Calculated properties

the magnesium lead oxide MgPbO2 in P4mm (constrained to the MgSnO2 lattice) was studied in HSE06@PBE, where its calculated smallest direct gap equals 2.913 eV.

Zn5S3SeTe in Imm2 was studied in DFT (LDA), where its mean electron effective mass equals 0.12 electron masses.

Within PBE+D2, rhombohedral V2O3 is found to have a net magnetic moment of 0.47 μB per atom.

Within DFT-PBEsol, the Ru-Cu compound RuCu3 in P4/mmm ([110], [001] shear strain component = +4.5%) is found to have a density of states within about 0.2 eV of the Fermi level of 0.799 states/eV per atom, a mean Fermi velocity of 4.232 10⁵ m/s, an energy relative to the unstrained cell of 7.950 meV/atom and a shear stress of 4.756 GPa.

the tin silicide Sn7Si9 in P3m1 was studied in DFT (r2SCAN), where its volume equals 26.3 Å³ per atom.

When unstrained Mo3TlTe3 (P63/m) is measured, a = 9.428, c = 4.583 Å (diffraction). Mo3TlTe3 in P63/m (-1.5% uniaxial strain along [11-20]) was studied in DFT-PBEsol, where its lattice constant c equals 4.566 Å, its density equals 8.407 g/cm³, its mean distance to the nearest neighbour equals 2.822 Å, its shortest distance from Mo to its first shell of neighbours equals 2.638 Å, its longest distance from Mo to its first shell of neighbours equals 2.847 Å and its mean transverse strain equals 0.372 %.

Within PET-MAD-S 1.6 (machine-learned potential), Zn2PdAl in F-43m (remark: doubtful: the cell is unstable against strain in DFT) is found to have an elastic constant C11 of 94.67 GPa, an elastic constant C12 of 117.4 GPa and an elastic constant C44 of 62.50 GPa.

Within r²SCAN+D3(BJ), Ga2TeSe in P3m1 (at p = 2 GPa) is found to have a volume of 25.8 Å³ per atom.